{"compound": "SiSn", "space_group": "P63mc", "system": "uniaxially strained by +2% along [1-100]", "method": "DFT (PBE)", "lowest zone-center optical phonon frequency (negative if imaginary) [cm-1]": 48.30}
{"compound": "GeH", "space_group": "P-3m1", "system": "on the lattice of SiH", "method": "GLLB-SC", "calculated band gap Eg [eV]": 2.38}
{"compound": "SnSi7C8", "space_group": "R3m", "method": "DFT (PBEsol)", "calculated band gap Eg [eV]": 0.50}
{"compound": "TaNbV2O10", "space_group": "Pm", "system": "+2% uniaxial strain along [010], other dimensions held", "method": "DFT (PBE)", "effective mass of electrons [m_e]": 2.51}
{"compound": "CuGaSSe", "space_group": "P-6m2", "method": "PBE+D3(BJ)", "formation enthalpy [eV atom⁻¹]": -0.22}
{"compound": "MgZnO2", "space_group": "Pmn21", "system": "-0.5% isotropic strain within the (001) plane", "method": "SevenNet-l3i5 (machine-learned potential)", "strain energy [meV per atom]": 0.269, "mean in-plane normal stress in the tension-positive convention [GPa]": -0.667}
{"compound": "AlBN2", "space_group": "Cm", "system": "+0.5% isotropic strain within the (001) plane", "method": "DFT (PBE)", "maximum first-shell bond length around aluminum [Å]": 2.154, "lattice strain perpendicular to the (001) planes [%]": -0.146}
{"compound": "ZrTaSi4", "space_group": "C2/m", "method": "DFT (PBEsol)", "formation enthalpy [eV atom⁻¹]": -0.55}
{"compound": "lanthanum hexaboride (LaB6)", "space_group": "Pm-3m", "system": "P = 2 GPa", "method": "r2SCAN meta-GGA", "density of states within about 0.2 eV of the Fermi energy [states/eV per atom]": 0.122}
{"compound": "carbon (C)", "space_group": "Fd-3m", "method": "DFT (PBEsol)", "direction-averaged hole mass mh (harmonic mean) [m_e]": 0.341, "observed": "hole mass = 0.75 m_e (diamond, Hall effective mass)"}
{"compound": "CoPdSi2Ge2", "space_group": "R-3m", "method": "DFT (PBE)", "D(EF) [states/eV per atom]": 0.279}
{"compound": "ScCuCr2S4", "space_group": "P4/mmm", "system": "P = 5 GPa", "method": "DFT-LDA", "magnetization M [μ_B/atom]": 0.00}
{"compound": "4H-gold", "space_group": "P63/mmc", "method": "DFT (PBEsol)", "remark": "doubtful", "mean Fermi speed [10⁵ m/s]": 12.93}
{"compound": "Ti3CN2", "space_group": "C2/m", "method": "r2SCAN meta-GGA", "volume [Å³/atom]": 9.7}
{"compound": "ZrTiSi2", "space_group": "Pmn21", "system": "uniaxially strained by -3% along [001]", "method": "PET-MAD-S 1.6 (machine-learned potential)", "volume [Å³/atom]": 16.0}
{"compound": "In2SeS", "space_group": "P-3m1", "system": "P3m1 chemical order, 0% hetero-pairs", "method": "PBEsol0", "remark": "doubtful: it includes the strain energy of another functional's geometry", "energy measured from that of the P-6m2 ordering with an unlike-pair fraction of 33% [meV per atom]": -0.639}
{"compound": "protactinium nitride (PaN)", "space_group": "Fm-3m", "method": "r2SCAN meta-GGA", "bulk modulus B0 [GPa]": 233}
{"compound": "Mg3ZnSi2O8", "space_group": "R-3m", "method": "DFT (PBE)", "remark": "without LO-TO splitting", "highest phonon wavenumber at q = 0 (without LO–TO splitting) [cm-1]": 793}
{"compound": "MgYGaSnN4", "space_group": "Pm", "method": "DFT (PBEsol)", "remark": "without LO-TO splitting", "highest phonon wavenumber at q = 0 (without LO–TO splitting) [cm-1]": 646}
{"compound": "VPt2Si3", "space_group": "Pmc21", "method": "DFT-LDA", "formation enthalpy [eV atom⁻¹]": -0.69}
{"compound": "TlAuO", "space_group": "Cmme", "method": "DFT (PBEsol)", "formation enthalpy [eV atom⁻¹]": -0.24}
{"compound": "LiAg2Sn", "space_group": "P42/mmc", "method": "r2SCAN meta-GGA", "calculated band gap Eg [eV]": 0.00}
{"compound": "tungsten phosphide (WP)", "space_group": "P-6m2", "system": "uniaxially strained by -2% along [11-20]", "method": "rVV10", "volume [Å³/atom]": 14.9, "observed": "unstrained WP (Pnma): volume = 14.39 Å³/atom (diffraction)"}
{"compound": "HgZnSSe", "space_group": "Pmm2", "method": "r2SCAN meta-GGA", "lowest zone-center optical phonon frequency (negative if imaginary) [cm-1]": 34.80}
{"compound": "Hf2ZrCN2", "space_group": "P-3m1", "method": "DFT (PBEsol)", "density of states within about 0.2 eV of the Fermi energy [states/eV per atom]": 0.272}
{"compound": "TaNiSi2", "space_group": "P4/mmm", "method": "DFT (PBE)", "remark": "doubtful: it includes the strain energy of another functional's geometry", "formation enthalpy [eV atom⁻¹]": -0.23}
{"compound": "Hf3Ti6Cr4Ni", "space_group": "P63/mmc", "method": "DFT (PBE)", "a [Å]": 8.322, "lattice parameter c [Å]": 7.566}
{"compound": "N2OBr", "space_group": "R-3m", "method": "rev-vdW-DF2", "density of states within about 0.2 eV of the Fermi energy [states/eV per atom]": 0.537}
{"compound": "monoclinic aluminum niobate", "system": "+3% isotropic strain within the (100) plane", "method": "DFT (PBE)", "strain energy [meV per atom]": 19.18, "mean in-plane normal stress in the tension-positive convention [GPa]": 8.237}
{"compound": "HgZnS2", "space_group": "P2", "method": "r2SCAN meta-GGA", "remark": "doubtful: it includes the strain energy of another functional's geometry", "formation enthalpy [eV atom⁻¹]": -0.43}
{"compound": "2H-gallium arsenide", "system": "-1.5% isotropic strain within the (0001) plane", "method": "DFT (PBEsol)", "strain energy [meV per atom]": 5.596, "mean in-plane normal stress in the tension-positive convention [GPa]": -2.625}
{"compound": "CsRbPb2Sn2O7", "space_group": "P3", "system": "uniaxially strained by +3% along [1-100]", "method": "HSE06@PBE", "remark": "doubtful: the cells may differ in a second way, such as a distortion that only some of them made, so their differences needn't come from the stated change", "calculated band gap Eg [eV]": 3.78}